Simulation summary

Task: estimate the DFT (r2SCAN) result for rhombohedral Ga₄In₃As₇ (space group R3).
Answer: calculated widest DOS gap near the Fermi level EF 0.497 eV and calculated energy gap between occupied and unoccupied states 0.497 eV

Q: What does hybrid DFT (HSE06) give for a neutral v_O center (site 2 of 5) in tetragonal Mn₂LaSr₂O₇ (space group I4mm) (48-atom simulation cell, with respect to the elemental phases) (remark: doubtful: it includes the strain energy of another functional's geometry)?
A: The E_form is 2.16 eV.

Q: What does DFT-PBEsol give for the (11-20) trigonal NiRuSrO₆ surface (space group P312) (7.5 Å slab)?
A: The magnetization M is 0.22 μB per atom.

Task: estimate the DFT (r2SCAN) result for a neutral Auᵢ center in tetragonal SnIn₂Ag₁₂Au (space group P4mm) (32-atom host supercell).
Answer: maximum host-atom displacement Δr_max 1.084 Å

Task: estimate the PET-OMat-S (machine-learned potential) result for orthorhombic BiInCuCo (space group Pmc2₁).
Answer: volume 18.6 A^3/atom

Q: What does hybrid DFT (HSE06) give for an Al_N center in orthorhombic CN (space group Pnnm) (1 in every 16 substituted)?
A: The lattice parameter a is 3.901 Å, the length of lattice vector b is 5.424 Å, the length of lattice vector c is 2.397 Å, the average nearest-neighbor distance at the 3-coordinate dopant site is 1.871 Å and the relative change in volume per atom is 4.455 %.

Task: estimate the hybrid DFT (HSE06) result for the (100) tetragonal CuAgSr surface (space group I-4m2) (4.3 Å slab).
Answer: work function 3.24 eV

Task: estimate the PET-OMAD-S (machine-learned potential) result for a neutral v_Ge center (next to 2 Ta and 8 Ti) in tetragonal TaTi₄Ge₃ (space group I4/mcm) (32-atom simulation cell, with respect to the elemental phases).
Answer: E_form 3.70 eV

Q: What does OFR2 give for a neutral v_As center in tetragonal NiNb₄As (space group P4/mcc) (24-atom simulation cell, with respect to the elemental phases) (remark: doubtful: it includes the strain energy of another functional's geometry)?
A: The E_form is 1.97 eV.

Task: estimate the r2SCAN+rVV10 result for the (11-20) hexagonal NiLaSb surface (space group P6₃/mmc) (4.4 Å slab).
Answer: ionization potential 3.86 eV

Task: estimate the r2SCAN-L result for tetragonal InPd₅Se (space group P4/mmm).
Answer: DOS within ~0.4 eV of EF 0.425 states/eV per atom

Q: What does hybrid DFT (HSE06) give for the (001) surface of TiIrGe (space group Pnma) (7.3 Å film)?
A: The calculated bandgap energy is 0.00 eV.
In experiments on bulk TiIrGe (Pnma), the band gap is 0 eV (a metal, no gap).